DFT results

Compound; Space group; Case; Theory; Remark; Result; experimental value
Gd5Si3; P63/mcm; -; r2SCAN meta-GGA; -; energy of cohesion 4.99 eV per atom; -
orthorhombic NiPr; #63; -; r²SCAN+D4; -; atomic volume 22.0 Å3/atom; volume 22.06 Å³/atom (diffraction)
tetragonal Ag2Lu; #139; -; DFT-LDA; -; atomic volume 18.7 Å3/atom; -
orthorhombic BaNaP3O9; #19; on the r2SCAN structure; HSE06 hybrid DFT; -; computed smallest direct gap 7.46 eV; -
pyrite-type nickel diselenide; #205; -; r²SCAN+D4; in its own antiferromagnetic order; magnetic moment per atom 0.00 μB per atom; -
hexagonal Co3Nb; #186; -; rVV10; -; atomic volume 12.6 Å3/atom; -
Ir2S3; Pbcn; -; HSE06 hybrid DFT; -; ΔHf -0.58 eV per atom; formation enthalpy -240 kJ/mol (298 K, thermochemical tables)
tetragonal Ta2Mn3O8; #88; -; MS2; -; "lattice constant a 11.220 Å; c-axis lattice parameter 9.775 Å"; a = 11.213, c = 9.772 Å (tetragonal anion-deficient fluorite-related, single crystal, 100 K, single-crystal XRD)
C15 Co2Hf; #227; -; rVV10; -; magnetic moment per atom 0.00 μB per atom; -
orthorhombic CrOCl (chromium(III) oxychloride); #59; -; optB88-vdW; in its own antiferromagnetic order; magnetic moment per atom 0.00 μB per atom; -
rock-salt niobium monocarbide; #225; -; vdW-DF-cx; -; lattice constant a 4.461 Å; a = 4.461 Å (γ, fcc (rock-salt))
B27 iron monoboride; -; -; DFT-LDA; -; "elastic stiffness constant C33 582 GPa; elastic stiffness constant C44 221 GPa; elastic stiffness constant C66 224 GPa"; -
huebnerite manganese tungstate; -; -; r²SCAN0; -; "elastic stiffness constant C33 287 GPa; elastic stiffness constant C44 67.4 GPa; elastic stiffness constant C66 33.1 GPa"; -
lacunar spinel Nb4GaS8; -; -; r2SCAN meta-GGA; -; lattice constant a 10.036 Å; a = 10.02 Å (X-ray diffraction)
cubic ferroferric oxide; -; -; optB86b-vdW; the same as without the splitting, since it is a metal in optB86b-vdW; frequency of the highest optical mode at Γ with LO–TO splitting 618 cm^-1; -
cubic Pt3Ho; #221; -; rev-vdW-DF2; -; lattice constant a 4.082 Å; a = 4.058 Å (ordered Cu3Au type)
D022 VAl3; I4/mmm; -; PBE+D3; -; magnetic moment per atom 0.00 μB per atom; -
orthorhombic Cr3B4; #71; -; r²SCAN+rVV10; in its own antiferromagnetic order; magnetic moment per atom 0.00 μB per atom; -
α-Cs3Sb2Cl9; P321; -; r2SCAN meta-GGA; -; atomic volume 33.9 Å3/atom; volume 33.68 Å³/atom (diffraction)
c-Zr3N4; I-43d; -; revPBE+D3; -; ΔHf -1.64 eV per atom; -
orthorhombic ZnGdCsTe3; #63; -; r²SCAN+rVV10; -; energy of cohesion 3.67 eV per atom; -
wolframite-type MgMoO4; P2/c; -; DFT (PBEsol); -; high-frequency dielectric constant ε∞ 4.87; -
alpha-cesium chloride; -; -; HSE06+D3; -; computed band gap 6.64 eV; band gap 8.3 eV (CsCl type, mostly low-temperature values)
rock-salt MgS; Fm-3m; -; optB86b-vdW; -; "elastic stiffness constant C33 151 GPa; elastic stiffness constant C44 55.8 GPa; elastic stiffness constant C66 55.8 GPa"; -